Formula  Symmetry  System  Functional  Remark  Atomic volume [Å3/atom]  experiment
Pd  Fm-3m  -  PBEsol  -  14.5  volume 14.71 Å³/atom (diffraction)
PdPt3Si2  Amm2, orthorhombic  -  PBEsol  -  14.3  -
ordered Sn0.75Ge0.25O2  Cmmm, orthorhombic  +2% uniaxial strain along [010]  PBEsol  -  11.7  -
Al  Fm-3m  -  vdW-DF-cx  -  16.3  volume 16.60 Å³/atom (diffraction)
Ni4CoSi10  R-3m, rhombohedral  -0.75% uniaxial strain along [0001]  r2SCAN  -  12.7  -
Al8C3N4  R-3m, rhombohedral  at 5 GPa  PBEsol  -  10.8  Al8C3N4 (R-3m) at ambient pressure: volume 10.93 Å³/atom (diffraction)
Mo3TiN4  P2/m, monoclinic  -  SCAN  -  9.8  -
NaPb3  P4/mmm  -2.25% biaxial strain in the (110) plane  r2SCAN+rVV10  -  28.1  unstrained NaPb3 (Pm-3m): volume 29.13 Å³/atom (diffraction)
ScYSi2O7  C2, monoclinic  +2% biaxial strain in the (010) plane  PBE  -  12.7  -
SnTe2  Fd-3m, cubic  -  PBEsol  -  30.4  -
CuCo  P6_3/mmc, hexagonal  -0.8% uniaxial strain along [1-100]  MEAM (force field)  -  11.6  -
Sn3Ge2Si  P3m1, trigonal  -  PBE  -  29.4  -
Mn2SSe  P3m1  -  PBE  not the ground state  24.6  -
Ru3Ta  Pm-3m, cubic  -  LDA  -  14.0  -
SnNiAg2  Fm-3m, cubic  -  AM05  -  16.3  -
ordered Ge0.5Si0.5S2  I-4, tetragonal  +3% uniaxial strain along [001]  PBE  -  24.2  -